Mn2TiO6 (#12) was studied in r2SCAN meta-GGA, where its largest atomic moment equals 2.52 μB, its magnetisation equals 0.00 T and its lead of parallel spins over the best other order equals -6 meV per magnetic atom.
Within HSEsol, CsLuSnS4 (P-1) is found to have a formation energy of -1.40 eV per atom.
Within r2SCAN meta-GGA, the (011) surface of KBaBiUO7 (Ama2) (remark: may be polar) is found to have a surface energy of 0.76 J/m².
In2WN4 (#227) was studied in r2SCAN+rVV10, where its formation energy equals -0.23 eV per atom.
InGaN2 (#33) was studied in r2SCAN meta-GGA, where its shear modulus equals 80 GPa and its Young's modulus equals 208 GPa.
Within r2SCAN meta-GGA, NaBi2Sb3O11 (#201) is found to have a formation energy of -1.60 eV per atom.
Nb2CN (I41/amd) was studied in r2SCAN meta-GGA, where its volume equals 11.0 Å³ per atom.
diselenium pentoxide (#14) was studied in r2SCAN+D4, where its volume equals 15.4 Å³ per atom. Measurements on Se2O5 (P21/c) find a volume of 15.85 Å³/atom (diffraction).
MgTi(PO4)2 (#12) was studied in r2SCAN meta-GGA, where its calculated least direct gap equals 2.39 eV.
Within r2SCAN meta-GGA, the Ca2MoO5(010) surface (#5) (remark: may be polar) is found to have a surface energy of 0.81 J/m².
Within r2SCAN meta-GGA, TaBeB (#187) is found to have a volume of 9.9 Å³ per atom.
CoRh2 (#8) was studied in r2SCAN meta-GGA, where its density equals 11.24 g/cm³, its energy above competing phases equals 40 meV/atom, its cohesive energy equals 5.18 eV/atom and its states at Fermi level equals 1.05 per eV per atom.
Within r2SCAN meta-GGA, CaSc3O2N2 (#65) is found to have a width of the clear window above the lowest plasmon of 1.19 eV, a width of the hyperbolic range of photon energy of 0.00 eV, a chroma C* of 37, a lightness L* of 24, a redness a* of 25 and a yellowness b* of -27.
Within r2SCAN meta-GGA, the (221) surface of Co3Ni (Pm-3m) is found to have a work function of 4.64 eV.
Within rev-vdW-DF2, molybdic anhydride (#5) is found to have a density of 4.37 g/cm³. In experiments on MoO3 (orthorhombic, Pnma), the density is 4.692 g/cm³.
CaGa2O4 (R-3m) was studied in HSE06 hybrid DFT, where its formation energy equals -2.21 eV per atom.
Within Boltzmann equation in r2SCAN+rVV10, WSiP3 (P-3m1) (temperature: 300) is found to have a mean width of the phonons, as a share of their frequency, in r2SCAN with dispersion forces at 300 K of 0.2 % and a share of the lattice thermal conductivity that is tunnelling between modes at 300 K by the Boltzmann equation in r2SCAN of 0.00 %.
TiNi8Ga3 (#71) was studied in r2SCAN meta-GGA, where its formation energy equals -0.37 eV per atom.
Sc6S5 (#12) was studied in r2SCAN meta-GGA, where its density equals 3.48 g/cm³, its energy above competing phases equals 4 meV/atom, its cohesive energy equals 5.47 eV/atom and its states at Fermi level equals 0.44 per eV per atom.
Within r2SCAN meta-GGA, TiMoRe2 (#225) is found to have a volume of 15.1 Å³ per atom.
Cs2CdTe2 (#72) was studied in HSE06 hybrid DFT, where its calculated least direct gap equals 2.87 eV.
Au3TaTe4 (#215) (temperature: 300, bands: hse06, carriers: holes, doping: 19) was studied in r2SCAN's bands fitted to HSE06's (with spin-orbit coupling), where its band gap of the bands used, in HSE06 with spin-orbit coupling equals 1.65 eV.
(C2H6)(CH4)(HCl)2(PBrF2) (#1) (gap: G0W0) was studied in the Bethe-Salpeter equation (on r2SCAN's bands), where its binding energy of the lowest singlet exciton by the Bethe-Salpeter equation equals 3.025 eV, its separation of the lowest singlet from the first that isn't dark equals 0.000 meV and its height of the lowest singlet exciton above the lowest triplet equals 1581.0 meV.
ScAlCO (P-3m1) was studied in r2SCAN+rVV10, where its calculated band gap equals 0.39 eV.